GaAlN2 (P4/mmm), -3% uniaxial strain along [100]
functional: N12
volume: 8.5 Å³ per atom

Ga₂Li₂S₃Se (C2)
functional: SevenNet-0 (machine-learned potential)
bulk modulus: 36 GPa

Ru₂TiMg (P4/mmm)
functional: GGA-PBEsol
resistivity times mean free path, ρλ (mean over directions): 6.969 10⁻¹⁶ Ω m²
resistivity times mean free path, ρλ (in the basal plane): 7.558 10⁻¹⁶ Ω m²
resistivity times mean free path, ρλ (along c): 6.030 10⁻¹⁶ Ω m²
Poisson's ratio (Hill average): 0.295
longitudinal speed of sound in a polycrystal: 5.822 km/s
transverse speed of sound in a polycrystal: 3.137 km/s

wurtzite BeO (P6₃mc)
functional: GGA-PBEsol
remark: doubtful: two programs disagree under PBEsol
mean linear thermal expansion coefficient at 300 K: 4.342 10⁻⁶/K
mean Grüneisen parameter at 300 K: 0.910
measured: linear thermal expansion coefficient 9 10⁻⁶/K (average value), Grüneisen parameter 1.27 (bromellite, 298 K)

Cu2CdSnTeS3 (Cm)
functional: r2SCAN+D3(BJ)
volume: 22.8 Å³ per atom

CaSrNF (R3m)
functional: GGA-PBEsol
remark: doubtful
hole mass (harmonic mean over directions): 3.976 m_e

In₆As₅N (P31m), +0.5% biaxial strain in the (10-10) plane
functional: CHGNet 0.3.0+D3(BJ) (machine-learned potential)
volume: 25.7 Å³ per atom

KCoSe2 (R3m)
functional: r2SCAN+rVV10
volume: 20.9 Å³ per atom

Ga₃TeSe₂ (Cm)
functional: r2SCAN+D4
mean electron effective mass: 0.31 electron masses

Ta4Cr (R-3m)
functional: MACE-MPA-0 (machine-learned potential)
remark: without LO-TO splitting
highest zone-center phonon frequency: 211 cm⁻¹

Mo₆W₃Nb (Amm2)
functional: optB86b-vdW
density of states within about 0.4 eV of the Fermi level: 0.542 states/eV per atom

Sn₂PbMgTe₄ (P2/m)
functional: PBE0
calculated band gap: 0.89 eV

NiRhMg₄ (I422)
functional: optB86b-vdW
remark: doubtful
density of states within about 0.2 eV of the Fermi level: 0.462 states/eV per atom

AlMoV₄ (P4/mmm), at 4 GPa
functional: HISS
volume: 13.4 Å³ per atom

Ba2HfZrP4 (P2/m)
functional: GGA-PBEsol
volume: 23.7 Å³ per atom

CuMoHf (P4/nmm)
functional: r²SCAN
formation energy: -0.16 eV per atom

Fe₂Y₂CSi₂ (C2/m), at 6 GPa
functional: DFT-LDA
calculated band gap: 0.00 eV
measured: Fe2Y2CSi2 (C2/m) at ambient pressure: band gap 0 eV (a metal, no gap)

ScHgRbF₆ (P312), +1.2% uniaxial strain along [11-20]
functional: HSE
calculated smallest direct gap: 5.406 eV

MgGeP₂O₈ (C2/m), +2% uniaxial strain along [001]
functional: r2SCAN+D3(BJ)
remark: without LO-TO splitting
highest zone-center phonon frequency: 1252 cm⁻¹

AuCu₂Na₃C₆ (C2/m)
functional: SOGGA11
bulk modulus: 33 GPa

CClF₃ (Cmc2₁), at 2 GPa
functional: MACE-MPA-0+D3(BJ) (machine-learned potential)
remark: without LO-TO splitting
highest zone-center phonon frequency: 1064 cm⁻¹

CoCeGe₃ (I4mm)
functional: PET-OMat-S (machine-learned potential)
lowest optical phonon at the zone centre (negative if imaginary): 96.70 cm⁻¹

Sn₂YMg (P4/mmm), +1.5% shear strain between [001] and [110]
functional: GGA-PBEsol
calculated band gap: 0.00 eV

BiZnO₂I (I4mm)
functional: SOGGA11
remark: doubtful: it relaxed to a cell whose proportions differ from the given one's by over 8%
lowest optical phonon at the zone centre (negative if imaginary): 63.59 cm⁻¹

LuCo2Ge2 (I4/mmm), +1.5% uniaxial strain along [001]
functional: r²SCAN
density of states within about 0.2 eV of the Fermi level: 0.421 states/eV per atom
energy relative to the unstrained cell: 1.693 meV/atom
uniaxial stress, positive in tension: 2.652 GPa

BaSrCdMoO6 (F-43m)
functional: GGA-PBEsol
remark: without LO-TO splitting
highest zone-center phonon frequency: 824 cm⁻¹

Zr₂B (R3̄m)
functional: r²SCAN
remark: without LO-TO splitting
highest zone-center phonon frequency: 735 cm⁻¹

Mg₃HgTe₂Se₂ (Cmm2)
functional: GGA-PBEsol
longitudinal speed of sound in a polycrystal: 3.514 km/s
transverse speed of sound in a polycrystal: 1.664 km/s
elastic Debye temperature: 179.4 K

Cu₄AlRh (P4/mmm)
functional: HISS
volume: 12.4 Å³ per atom

TaCuAg₂Te₄ (P4̄2m)
functional: HSE
calculated smallest direct gap: 2.266 eV

Pd₅Rh (P4/mmm)
functional: TM
density of states within about 0.2 eV of the Fermi level: 2.008 states/eV per atom

Sc₃CdN (Pm3̄m)
functional: MACE-MPA-0 (machine-learned potential)
volume: 17.9 Å³ per atom